PBEsol+D3(BJ) gives Janus SnSSe in P3m1 (+1.2% biaxial strain parallel to (0001)) a volume per atom of 22.7 Å3/atom.
PBE gives Co1 Ga8 Y2 in P4/mmm (+1.6% biaxial strain parallel to (110)) a DOS near E_F (about ±0.4 eV) of 0.338 states/eV per atom.
r2SCAN predicts that InGa3As4 in P-43m has a calculated minimum direct band gap of 0.542 eV. When In0.25Ga0.75As (alloy, F-43m) is measured, the band gap is 1.18 eV (film, strained on GaAs, optical measurement).
r2SCAN predicts that C2 Nb1 Ti1 in P4/mmm has a Debye temperature from elastic constants of 873.6 K.
PBEsol gives a sheet of Hf2TeSeS2 (+1% biaxial strain in its plane) a hole effective mass m_h* harmonically averaged over directions of 0.200 m_e, an elastic strain energy of 1.730 meV per atom and a mean normal membrane stress (tension positive) of 0.814 N/m.
PBE predicts that Al2 Ga1 In1 O6 in Cm (+1% biaxial strain parallel to (001)) has a calculated energy gap of 2.08 eV.
PET-OMAD-S (machine-learned potential) predicts that Ag1 Ga2 In1 in C2/m has a formation energy per atom of 0.04 eV/atom.
r2SCAN predicts that Ba2 La1 Nb1 O6 in C2/m has a calculated energy gap of 3.60 eV.
B3LYP gives Mg1 O8 W2 Zn1 in P2 (under 8 GPa) a calculated minimum direct band gap of 4.743 eV.
PBE gives InAl5N6 in R3 a hole effective mass m_h* harmonically averaged over directions of 0.908 m_e.
PBEsol predicts that W2GeSi3 in Cm has a DOS near E_F (about ±0.2 eV) of 0.113 states/eV per atom.
PBEsol predicts that cinnabar (HgS) has a conduction-band effective mass of 0.74 m_e. When HgS (sphalerite, F-43m) is measured, the electron mass is 0.045 m_e.
bond-order (force field) predicts that zinc blende GaAs in F-43m (-1.5% [111] uniaxial strain) (remark: without LO-TO splitting) has a highest Γ-point phonon frequency of 308 cm^-1. Measurements on unstrained GaAs (F-43m) find a highest zone-centre phonon of 269 cm⁻¹ (far-infrared ellipsometry).
r2SCAN gives Bi1 Mn1 O5 Sn1 in C2/m a magnetic moment per atom of 0.25 μ_B/atom.
r2SCAN predicts that Fe3 Ge1 Sn1 in R3m has a calculated energy gap of 0.00 eV.
LDA predicts that a 2D slab of Mo1 Se2 Te2 Zr1 has a DOS near E_F (about ±0.2 eV) of 0.623 states/eV per atom.
PW91 predicts that a 2D slab of Mo1 S2 (uniaxially strained by +0.75% along a shortest lattice vector) has an electron affinity (EA) of 4.44 eV.
PET-OMat-S (machine-learned potential) gives Ag3 Sb1 Te4 in Pm-3m a volume per atom of 26.8 Å3/atom.
PBE gives Ba2 I2 Se1 in Ibam (remark: without LO-TO splitting) a highest Γ-point phonon frequency of 163 cm^-1.
EAM (force field) predicts that Ti1 W4 in C2/m (-2.25% [010] uniaxial strain) has a volume per atom of 16.1 Å3/atom.
PET-OMAD-S (machine-learned potential) predicts that A15 Mo3Si has a volume per atom of 14.3 Å3/atom. Measurements on it find a volume of 14.58 Å³/atom (diffraction).
AM05 predicts that rock salt ZrN in Fm-3m has a volume per atom of 11.8 Å3/atom. Experiment gives it a volume of 11.99 Å³/atom (diffraction).
PW91 gives Eu1 Hg1 In1 Na1 in P4/nmm a maximum atom-resolved spin moment of 6.783 Bohr magnetons.
LDA predicts that rutile MoO2 in P42/mnm (at 5 GPa, started as rutile) has a DOS near E_F (about ±0.2 eV) of 1.005 states/eV per atom, a spin polarization near the Fermi level of 29.66 % and a maximum atom-resolved spin moment of 1.107 Bohr magnetons.